First-principles data

## MoS3SeW (P3m1), at 2 GPa
PBE+D3(BJ) results
static dielectric constant: 13

## Mo2SSe3, nanosheet
HSE06@PBE results
remark: doubtful
ionization energy: 5.7 eV

## Pb2RuSnO6 (P4/mmm)
DFT (PBE) results
remark: doubtful
largest spin moment on one atom: 0.833 μB

## Hg2SbCl (R3m)
DFT (PBE) results
density of states within about 0.2 eV of the Fermi level: 0.189 states/eV per atom
mean Fermi velocity: 3.358 10⁵ m/s

## Hf2N (P42/mnm), at 4 GPa
DFT (r2SCAN) results
change in volume: -1.834 %

## CN2NbW2 (P-6m2)
PET-OMAD-S (machine-learned potential) results
shear modulus (Hill average): 203.7 GPa
Young's modulus (Hill average): 511.3 GPa
elastic constant C11: 584.1 GPa
elastic constant C12: 207.8 GPa
elastic constant C13: 211.8 GPa
elastic constant C33: 708.4 GPa

## C7Si5 (Amm2)
DFT (LDA) results
remark: without LO-TO splitting
highest zone-center phonon: 1320 cm⁻¹

## AlRu2Ta (P4/mmm)
DFT (r2SCAN) results
lattice constant a: 3.102 Å
lattice constant c: 6.064 Å
density: 11.67 g/cm³
mean distance to the nearest neighbour: 2.659 Å
shortest distance from Ta to its first shell of neighbours: 2.681 Å
longest distance from Ta to its first shell of neighbours: 2.681 Å

## BaFe2Se3 (Cmcm)
AM05 results
density of states within about 0.4 eV of the Fermi level: 0.684 states/eV per atom

## AuBaBi (P6_3/mmc), at 1 GPa
DFT (r2SCAN) results
volume: 32 Å³ per atom
expt.: AuBaBi (P63/mmc) at ambient pressure: volume = 31.84 Å³/atom (diffraction)

## TaTi2N3 (R32)
PET-OMat-S (machine-learned potential) results
volume: 10 Å³ per atom

## Co8Si3Ge (Pm)
DFT (PBEsol) results
magnetic moment: 0.2 μB per atom

## GaN4ScY2 (R-3m)
MACE-MPA-0 (machine-learned potential) results
remark: without LO-TO splitting
highest zone-center phonon: 575 cm⁻¹

## Al2Cu5Ni (R-3m), biaxial ε_∥ = -3%, (11-20) plane
DFT (PBEsol) results
volume: 11 Å³ per atom

## Al2Ga3Sb5 (Imm2)
DFT (PBEsol) results
remark: doubtful
electron effective mass: 0.12 electron masses

## GeN8Si3Sn2 (Pm)
SevenNet-l3i5 (machine-learned potential) results
shear modulus (Hill average): 63.81 GPa
Young's modulus (Hill average): 166.8 GPa

## MgO (Fm-3m)
GW (G₀W₀@PBE) results
theoretical smallest direct gap: 7.205 eV
expt.: band gap = 7.67 eV (ground-state structure, not zinc-blende)

## Fe2MnNi7Pt2 (Pmmm), [001] axis strained uniaxially by +2%
revPBE results
magnetic moment: 1.2 μB per atom

## WS2, sheet, +1% uniaxial strain along a shortest lattice vector, other dimensions held
DFT (PBE) results
energy relative to the unstrained cell: 1.290 meV/atom
uniaxial stress, positive in tension: 1.385 N/m

## CoPb4Y2Zn4 (Pmm2)
PET-OMat-S (machine-learned potential) results
lowest optical phonon at the zone centre (negative if imaginary): 30.75 cm⁻¹

## protoenstatite (MgO3Si), biaxial ε_∥ = +2.4%, (001) plane
DFT (LDA) results
volume: 11 Å³ per atom
expt.: unstrained MgO3Si (Pbcn): volume = 11.19 Å³/atom (diffraction)

## GaAlInP3 (P1)
PET-OMAD-S+D3(BJ) (machine-learned potential) results
formation energy: -0.3 eV per atom

## wurtzite InAs (P63mc), +0.75% shear strain between [1-100] and [11-20]
PET-MAD-S 1.6 (machine-learned potential) results
energy relative to the unstrained cell: 0.093 meV/atom
shear stress: 0.170 GPa

## WV3O8 (Cmmm)
HSE03 results
magnetic moment: 0.4 μB per atom